At the WC level, L12 MnNi3 (Pm-3m) shows a density of states within about 0.2 eV of the Fermi level of 1.139 states/eV per atom, a spin polarisation near the Fermi level of 12.99 % and a largest spin moment on one atom of 2.957 μB. In experiments on it, the ordered moment is 3.2 μB (for Mn, ordered alloy).
According to r2SCAN, GeSb$_{2}$Te$_{4}$ (R$\bar{3}$m) (+2.4% biaxial strain in the (0001) plane, other dimensions held) (remark: doubtful) has a density of states within about 0.2 eV of the Fermi level of 0.328 states/eV per atom.
At the PBEsol level, TeMoO$_{6}$ (P4/mmm) (remark: doubtful: the average over energy may be far from the value at the Fermi level itself, and can even change the other way) shows a density of states within about 0.2 eV of the Fermi level of 0.140 states/eV per atom.
According to MS2, Li$_{3}$BiAs$_{2}$Cl$_{2}$ (Fmm2) (at 3 GPa) (remark: doubtful) has a density of states within about 0.2 eV of the Fermi level of 0.190 states/eV per atom.
At the PBE level, Li$_{2}$MgSb (lithium magnesium antimonide) (P4/mmm) shows a density of states within about 0.2 eV of the Fermi level of 0.214 states/eV per atom, a mean Fermi velocity of 8.207 10⁵ m/s, a shear modulus (Hill average) of 29.67 GPa, a Young's modulus (Hill average) of 69.72 GPa, an elastic constant C11 of 92.58 GPa and an elastic constant C12 of 14.60 GPa.
According to LAK, CoRhAs (P-62m) has a density of states within about 0.2 eV of the Fermi level of 0.524 states/eV per atom, a spin polarisation near the Fermi level of -7.15 % and a largest spin moment on one atom of 1.904 μB.
At the PBEsol level, RuNi6Al (P4/mmm) shows a density of states within about 0.2 eV of the Fermi level of 1.207 states/eV per atom, a spin polarisation near the Fermi level of -13.97 % and a largest spin moment on one atom of 1.037 μB.
At the PW91 level, PdNiSi2 (P21/m) (+1.5% biaxial strain in the (001) plane) shows a density of states within about 0.2 eV of the Fermi level of 0.316 states/eV per atom, an energy relative to the unstrained cell of 4.219 meV/atom and a mean in-plane stress, positive in tension of 3.287 GPa.
At the PBEsol level, Fe$_{2}$GaP (iron gallium phosphide) (P2$_{1}$) shows a density of states within about 0.2 eV of the Fermi level of 0.828 states/eV per atom, a spin polarisation near the Fermi level of -64.65 % and a largest spin moment on one atom of 1.066 μB.
At the LDA level, MoNi$_{3}$ intermetallic (Pmmn) shows a density of states within about 0.2 eV of the Fermi level of 0.792 states/eV per atom.
According to PBE, TaW$_{2}$ intermetallic (Fmmm) (+1.5% biaxial strain in the (001) plane, other dimensions held) has a density of states within about 0.2 eV of the Fermi level of 0.482 states/eV per atom, a mean Fermi velocity of 7.079 10⁵ m/s, an energy relative to the unstrained cell of 13.32 meV/atom and a mean in-plane stress, positive in tension of 8.174 GPa.
According to PBE, ZrNiSn intermetallic (P$\bar{6}$2m) has a density of states within about 0.2 eV of the Fermi level of 0.572 states/eV per atom.
At the PBE level, Ag (Fm-3m) shows a density of states within about 0.2 eV of the Fermi level of 0.275 states/eV per atom, a mean Fermi velocity of 13.93 10⁵ m/s, a shear modulus (Hill average) of 27.43 GPa, a Young's modulus (Hill average) of 74.78 GPa, an elastic constant C11 of 110.6 GPa and an elastic constant C12 of 81.04 GPa. In experiments on Ag (Fm-3m), the shear modulus is 29 GPa (polycrystal, cast block, average over directions, torsion), the Young's modulus is 82.7 GPa (fcc), the C11 is 120 GPa (fcc, single crystal, 298 K) and the C12 is 93.67 GPa (300 K, adiabatic).
According to PBE, Sr2BiNbO6 (P4/mmm) (on the lattice of Ba2BiNbO6) has a density of states within about 0.2 eV of the Fermi level of 0.117 states/eV per atom.
At the PBE level, ordered IrGe$_{0.25}$Si$_{0.75}$ (R3) (remark: doubtful) shows a density of states within about 0.2 eV of the Fermi level of 0.099 states/eV per atom.
According to LAK, WReS2Te2 (P3m1) has a density of states within about 0.2 eV of the Fermi level of 0.415 states/eV per atom.
At the PW91 level, a 2D sheet of ordered NbSe$_{1.5}$Te$_{0.5}$ (+3% biaxial strain in its plane) shows a density of states within about 0.2 eV of the Fermi level of 0.870 states/eV per atom.
At the LDA level, ordered Si$_{0.5}$Ge$_{0.5}$ (R$\bar{3}$m) (on the lattice of SiSn) (remark: doubtful) shows a density of states within about 0.2 eV of the Fermi level of 0.036 states/eV per atom.
According to PBEsol, BVSi$_{2}$ (R3m) (at 8 GPa) has a density of states within about 0.2 eV of the Fermi level of 0.440 states/eV per atom and a mean Fermi velocity of 4.742 10⁵ m/s.
According to r2SCAN, MgAl3 (Cmmm) has a density of states within about 0.2 eV of the Fermi level of 0.346 states/eV per atom.
According to r2SCAN, ZrNbN$_{2}$ (zirconium niobium nitride) (P$\bar{6}$m2) (-0.5% biaxial strain in the (0001) plane) has a density of states within about 0.2 eV of the Fermi level of 0.368 states/eV per atom, a mean Fermi velocity of 4.238 10⁵ m/s, an energy relative to the unstrained cell of 1.197 meV/atom and a mean in-plane stress, positive in tension of -3.260 GPa.
According to r2SCAN, Hf2P (P-62m) (+3% biaxial strain in the (0001) plane, other dimensions held) has a density of states within about 0.2 eV of the Fermi level of 0.793 states/eV per atom, an energy relative to the unstrained cell of 34.30 meV/atom and a mean in-plane stress, positive in tension of 9.454 GPa.
At the r2SCAN level, FeCuBC (Amm2) (remark: not the ground state) shows a density of states within about 0.2 eV of the Fermi level of 0.445 states/eV per atom, a mean Fermi velocity of 2.640 10⁵ m/s, a spin polarisation near the Fermi level of -29.88 % and a largest spin moment on one atom of 2.072 μB.
At the WC level, LaCo$_{2}$B$_{2}$ (lanthanum cobalt boride) (I4/mmm) shows a density of states within about 0.2 eV of the Fermi level of 0.441 states/eV per atom.